compound & space group & case & lab value & functional & remark & result \\
\hline
HfTi4S10 & C2/m & -1.6% biaxial strain in the (001) plane & - & r2SCAN+rVV10 & without LO-TO splitting & ω$_{max}$(Γ) 383 1/cm \\
KAgCl$_{2}$ & R-3m & - & - & HSE06+BSE & - & binding energy of the lowest Q = 0 exciton 2.332 eV; first bright exciton energy E$_{X}$ 4.132 eV; refractive index at 589 nm including excitonic effects 1.718 \\
Ti$_{3}$GeN$_{4}$O$_{2}$ & P1 & - & - & HSE & - & G$_{Hill}$ 36.31 GPa; E$_{Hill}$ 97.56 GPa; highest zone-center phonon frequency of the computed cell 912.4 1/cm; Ge$_{2}$N$_{2}$O–Ti$_{2}$N$_{2}$O mixing energy (Cmc21 endmembers as reference) 28.69 meV atom⁻¹; ν (Hill average) 0.343; longitudinal acoustic velocity (polycrystalline average) 6.890 km s⁻¹ \\
Tl$_{2}$SnPbSe$_{3}$ & Cm & cell parameters taken from Tl$_{2}$SnPbS$_{3}$ & - & GGA-PBEsol & - & DOS within ~0.2 eV of E$_{F}$ 0.061 states/eV per atom \\
BeZnSnSiAs$_{4}$ & I-4 & - & - & MACE-MPA-0 (machine-learned potential) & - & bulk elastic modulus 68 GPa \\
AsGaO$_{2}$S & P4mm & - & - & r2SCAN+D3(BJ) & - & theoretical band gap 1.30 eV \\
Ag$_{2}$SnCdCl$_{6}$ & R3 & - & - & MS1 & doubtful & conduction-band effective mass 0.68 m_0 \\
YTiPtPd & F-43m & cell parameters taken from YScPtPd & - & MS2 & - & DOS within ~0.2 eV of E$_{F}$ 1.143 states/eV per atom; mean Fermi speed 3.162 10⁵ m/s \\
BaZn$_{2}$GeSi & I4mm & - & - & SevenNet-0 (machine-learned potential) & without LO-TO splitting & ω$_{max}$(Γ) 216 1/cm \\
SbAsP6 & R3 & - & - & r2SCAN-L & - & cell volume per atom 22.1 Å³ per atom \\
BaPtTeO$_{6}$ & P312 & - & - & MS1 & - & cell volume per atom 15.7 Å³ per atom \\
In$_{4}$Ga$_{3}$P$_{3}$As$_{4}$ & R3m & - & - & GGA-PBEsol & without LO-TO splitting & ω$_{max}$(Γ) 353 1/cm \\
NbCu$_{5}$ & Cmmm & - & - & r²SCAN & - & ρ$_{calc}$ 8.956 g/cc; mean nearest-neighbor separation 2.519 Å; lattice parameter a 4.323 Å; unit-cell parameter b 8.109 Å; c 4.344 Å; average nearest-neighbor distance at the 12-coordinate Cu site 2.662 Å \\
Ag$_{2}$Cu$_{3}$Zn & P4/mmm & - & - & GGA-PBEsol & - & bulk elastic modulus 138 GPa \\
orthorhombic GdScO$_{3}$ & - & uniaxially strained by +2% along [100] & unstrained GdScO3 (Pnma): highest zone-centre phonon = 669 cm⁻¹ (single crystal, polarized Raman scattering at room temperature) & SevenNet-l3i5 (machine-learned potential) & without LO-TO splitting & ω$_{max}$(Γ) 624 1/cm \\
BaIn$_{2}$P$_{2}$ & R-3m & - & - & r²SCAN & - & bulk elastic modulus 53 GPa \\
Mn$_{2}$VAl$_{3}$ & P4/mmm & - & - & MACE-MPA-0 (machine-learned potential) & - & second-order elastic constant C$_{44}$ 114.2 GPa; ν (Hill average) 0.292; longitudinal acoustic velocity (polycrystalline average) 6.910 km s⁻¹; S-wave velocity of the polycrystalline material 3.747 km s⁻¹; θ$_{D}$^el 521.1 K \\
ordered MoTe$_{0.5}$Se$_{1.5}$ & C2/m & - & - & MACE-MPA-0+D3(BJ) (machine-learned potential) & - & ΔE$_{f}$ -0.58 eV atom⁻¹ \\
MoN & P6$_{3}$/mmc & (10-10) plane strained biaxially by +1.2% & - & r²SCAN & without LO-TO splitting & ω$_{max}$(Γ) 578 1/cm \\
Zn$_{3}$Al$_{2}$Se$_{6}$ & R3 & - & - & GGA-PBEsol & - & static k value 9.6 \\
MoPdZn$_{2}$ & P4/mmm & - & - & r²SCAN & - & electron-phonon resistivity at 300 K 15.2 micro-ohm cm \\
MnWPt$_{10}$ & C2/m & - & - & r²SCAN & not the ground state; doubtful & DOS within ~0.4 eV of E$_{F}$ 0.844 states/eV per atom; WPt$_{5}$–MnPt$_{5}$ mixing energy (Cmmm endmembers as reference) -14.81 meV atom⁻¹ \\
Ca$_{2}$IrSi & Amm2 & - & - & LAK & - & ΔE$_{f}$ -0.62 eV atom⁻¹ \\
eta-AuSn4 & Ccce & +1.5% uniaxial strain along [100] & - & GGA-PBEsol & - & lowest optical phonon frequency at Γ (imaginary shown as negative) 29.73 1/cm \\
MgMoN2 & P63/mmc & +1.5% biaxial strain in the (10-10) plane & - & r²SCAN & - & static k value 15.8 \\
D03 Mn$_{3}$Si & - & - & - & HISS & - & magnetic moment 3.11 μB per atom \\
AuSbO$_{4}$ & C2/c & - & - & HSE & - & theoretical band gap 3.66 eV \\
CSi7 & Pmm2 & - & - & GGA-PBEsol & - & cell volume per atom 17.1 Å³ per atom \\
ordered Mg$_{0.5}$Cd$_{0.5}$Se & P-4m2 & (100) plane strained biaxially by -1.5% & - & GGA-PBEsol & - & E(ε) − E(0) 2.758 meV atom⁻¹; mean in-plane stress σ$_{∥}$ (positive = tensile) -1.077 GPa \\
Al$_{3}$B$_{2}$As$_{5}$ & Imm2 & (100) plane strained biaxially by -3% & - & HSE & - & lowest optical phonon frequency at Γ (imaginary shown as negative) 77.55 1/cm \\
AgCNS & Pnnm & ε$_{biax}$ = +1.5% in the (001) plane, all other strains zero & - & HSE & - & lowest optical phonon frequency at Γ (imaginary shown as negative) 17.73 1/cm \\
Cd3SSeTe & Imm2 & - & - & GGA-PBEsol & - & bulk elastic modulus 51 GPa \\